r2SCAN predicts that monoclinic Ge₂Sb₂Se₅ (Cm) has a cell volume per atom of 26.7 A^3/atom.
HSE06 predicts that tetragonal Cs₂F₅In (P4/mmm) ((001) in-plane biaxial strain of -0.75%) has a cell volume per atom of 24.1 A^3/atom.
SCAN+rVV10 gives monoclinic Hg₂MgS₃ (Cm) (Imm2 ordered phase) a cell volume per atom of 24.3 A^3/atom.
HSE06 predicts that cubic Hf₃N₄ (I-43d) ((110) in-plane biaxial strain of -1.5%) has a cell volume per atom of 10.5 A^3/atom. In experiments on unstrained Hf3N4 (I-43d), the volume is 10.75 Å³/atom (diffraction).